1. cubic O6 Pb1 Sr1 Ti2 (No. 225): DFT (PBE) Poisson's ratio (Voigt–Reuss–Hill average) 0.259, polycrystalline longitudinal elastic wave velocity v_l 6.831 km/s, polycrystalline transverse sound velocity 3.896 km/s, Debye temperature from elastic constants 557.2 K
2. antifluorite Na2O: DFT (LDA) Poisson's ratio (Voigt–Reuss–Hill average) 0.240, polycrystalline longitudinal elastic wave velocity v_l 6.403 km/s, polycrystalline transverse sound velocity 3.745 km/s, Debye temperature from elastic constants 522.1 K
3. cubic Ca3 O4 Ta1 (No. 221): DFT (PBEsol) Poisson's ratio (Voigt–Reuss–Hill average) 0.255, polycrystalline longitudinal elastic wave velocity v_l 6.653 km/s, polycrystalline transverse sound velocity 3.814 km/s, Debye temperature from elastic constants 546.9 K
4. vacancy-ordered double perovskite Rb2SeBr6: DFT (PBE) Poisson's ratio (Voigt–Reuss–Hill average) 0.277, polycrystalline longitudinal elastic wave velocity v_l 2.061 km/s, polycrystalline transverse sound velocity 1.145 km/s, Debye temperature from elastic constants 115.5 K
5. defect pyrochlore AgTaO3: DFT (PBE) Poisson's ratio (Voigt–Reuss–Hill average) 0.299, polycrystalline longitudinal elastic wave velocity v_l 5.185 km/s, polycrystalline transverse sound velocity 2.777 km/s, Debye temperature from elastic constants 377.9 K
6. cubic Hf1 Se3 Sr1 (No. 221): DFT (PBE) Poisson's ratio (Voigt–Reuss–Hill average) 0.291, polycrystalline longitudinal elastic wave velocity v_l 4.222 km/s, polycrystalline transverse sound velocity 2.291 km/s, Debye temperature from elastic constants 249.3 K
7. zincblende GaN: vdW-DF-cx Poisson's ratio (Voigt–Reuss–Hill average) 0.263, H_V (empirical estimate) 15.85 GPa, polycrystalline longitudinal elastic wave velocity v_l 7.321 km/s, polycrystalline transverse sound velocity 4.154 km/s, Debye temperature from elastic constants 610.5 K [observed: Knoop hardness = 1830 kgf/mm² (zincblende); GaN (P63mc): Poisson's ratio = 0.255 (isotropic average of measured elastic constants), longitudinal speed of sound = 7.8 km/s (from the single-crystal elastic constants), transverse speed of sound = 4.44 km/s (from the single-crystal elastic constants); GaN (wurtzite, P63mc): Debye temperature = 600 K]
8. cubic Al4 As1 P3 (No. 215): DFT (PBEsol) Poisson's ratio (Voigt–Reuss–Hill average) 0.273, H_V (empirical estimate) 6.694 GPa, polycrystalline longitudinal elastic wave velocity v_l 7.224 km/s, polycrystalline transverse sound velocity 4.034 km/s, Debye temperature from elastic constants 484.6 K
9. diamond cubic Sn: DFT (PBEsol) Poisson's ratio (Voigt–Reuss–Hill average) 0.280, H_V (empirical estimate) 3.286 GPa, polycrystalline longitudinal elastic wave velocity v_l 3.548 km/s, polycrystalline transverse sound velocity 1.960 km/s, Debye temperature from elastic constants 199.2 K [observed: Debye temperature = 210 K (gray); Sn (I41/amd): Vickers hardness = 5 kgf/mm² (typical value), longitudinal speed of sound = 3.43 km/s, transverse speed of sound = 1.67 km/s (polycrystal, 295 K); Sn (beta (white tin), I41/amd): Poisson's ratio = 0.33]
10. cubic Al4 P1 Sb3 (No. 215), on the lattice of Ga4Sb3P: DFT (PBEsol) Poisson's ratio (Voigt–Reuss–Hill average) 0.294, polycrystalline longitudinal elastic wave velocity v_l 5.226 km/s, polycrystalline transverse sound velocity 2.824 km/s, Debye temperature from elastic constants 315.9 K
11. rocksalt PbS: r²SCAN+rVV10 Poisson's ratio (Voigt–Reuss–Hill average) 0.272, polycrystalline longitudinal elastic wave velocity v_l 3.777 km/s, polycrystalline transverse sound velocity 2.115 km/s, Debye temperature from elastic constants 236.3 K [observed: Poisson's ratio = 0.28 (rock salt, ultrasonic sound velocity), longitudinal speed of sound = 3460 m/s (NaCl type), transverse speed of sound = 1910 m/s (NaCl type), Debye temperature = 227 K (cubic, single crystal)]
12. zincblende CuCl (No. 216): GFN1-xTB (tight binding) Poisson's ratio (Voigt–Reuss–Hill average) 0.401, polycrystalline longitudinal elastic wave velocity v_l 4.409 km/s, polycrystalline transverse sound velocity 1.789 km/s, Debye temperature from elastic constants 219.0 K [observed: Poisson's ratio = 0.396 (zincblende, Hill average from single-crystal stiffnesses, ultrasonic pulse), longitudinal speed of sound = 3.512 km/s (zincblende, Hill average from single-crystal stiffnesses, ultrasonic pulse), transverse speed of sound = 1.456 km/s (zincblende, Hill average from single-crystal stiffnesses, ultrasonic pulse), Debye temperature = 179 K]
13. rocksalt ScN (No. 225): r²SCAN+rVV10 Poisson's ratio (Voigt–Reuss–Hill average) 0.186, polycrystalline longitudinal elastic wave velocity v_l 10.17 km/s, polycrystalline transverse sound velocity 6.315 km/s, Debye temperature from elastic constants 923.4 K [observed: Debye temperature = 721 K]
14. cubic As3 Ga4 P1 (No. 215): DFT (PBEsol) Poisson's ratio (Voigt–Reuss–Hill average) 0.240, H_V (empirical estimate) 6.867 GPa, polycrystalline longitudinal elastic wave velocity v_l 5.139 km/s, polycrystalline transverse sound velocity 3.004 km/s, Debye temperature from elastic constants 353.8 K
15. cubic Ca1 Cl3 Tl1 (No. 221), on the lattice of CsCaCl3: DFT (PBE) Poisson's ratio (Voigt–Reuss–Hill average) 0.274, polycrystalline longitudinal elastic wave velocity v_l 3.146 km/s, polycrystalline transverse sound velocity 1.754 km/s, Debye temperature from elastic constants 181.5 K
16. B2 PdCu (Pm-3m): DFT (PBEsol) Poisson's ratio (Voigt–Reuss–Hill average) 0.371